PBEsol gives Tl2PtIBr5 in I4mm (remark: doubtful) a mean electronic dielectric constant ε_∞ of 6.152 and a zero-frequency electronic refractive index (directional average) of 2.480. PET-MAD-S 1.6 (machine-learned potential) gives CaSc2PdPt in Cmcm a G_Hill of 22.57 GPa, a VRH-averaged elastic modulus E of 61.65 GPa, a Poisson's ratio (Voigt–Reuss–Hill average) of 0.366, a polycrystalline longitudinal sound velocity of 4.101 km s⁻¹, a transverse elastic wave velocity in the polycrystal of 1.887 km s⁻¹ and a Debye temperature derived from elastic moduli of 223.9 K. PET-OMat-S (machine-learned potential) gives Mn8BC3 in P422 a B_0 of 256 GPa. PBEsol gives MgGaPd2 in Fm-3m a lowest zone-center optical phonon frequency (negative if imaginary) of 117.5 cm^-1, an electron-phonon coupling constant λ of 0.512 and a 300 K electron mean free path of 11.18 nm. r2SCAN gives Ba4As2HBr in R-3m a volume per atom of 35.5 Å^3/atom. HSE06 gives LaInSe2 in P21 a calculated direct band gap of 0.555 eV. PBEsol predicts that PdZr2 in I4/mcm has an enthalpy of formation of -0.49 eV/atom. Stillinger-Weber (force field) predicts that Cd2Hg2SeTe3 in P3m1 (remark: without LO-TO splitting) has an ω_max(Γ) of 204 cm^-1. HSE06 predicts that Pt2Al in I4/mmm has a mean density of states in a window of roughly ±0.2 eV centred on E_F of 0.292 states/eV per atom and a mean carrier speed at the Fermi energy of 9.976 10⁵ m/s. r2SCAN gives YMn2Ga2C in P4/mmm (-1% uniaxial strain along [100]) a net magnetic moment μ of 0.89 μB per atom. LDA predicts that Mo3CP2 in R32 has a mean density of states in a window of roughly ±0.4 eV centred on E_F of 0.423 states/eV per atom and an alloy formation enthalpy from the P-6m2 parent compounds MoP and MoC of 183.3 meV per atom. BEEF-vdW predicts that TiHfSSe3 in P3m1 has a calculated band gap E_g of 0.00 eV. Measurements on TiIr3 (Pm-3m) find a volume of 14.21 Å³/atom (diffraction). PBEsol gives L12 TiIr3 a volume per atom of 14.1 Å^3/atom. In experiments on unstrained ScAlO3 (Pnma), the volume is 9.30 Å³/atom (293 K, diffraction). LDA gives ScAlO3 in P21/m (+3% biaxial strain in the (100) plane) a volume per atom of 11.8 Å^3/atom. PET-MAD-S 1.6 (machine-learned potential) predicts that LaYTl2Te3S in Pm has a volume per atom of 35.1 Å^3/atom. r2SCAN predicts that NiZnGe in P4/nmm has a ρ_0λ along c of 9.606 10⁻¹⁶ Ω m².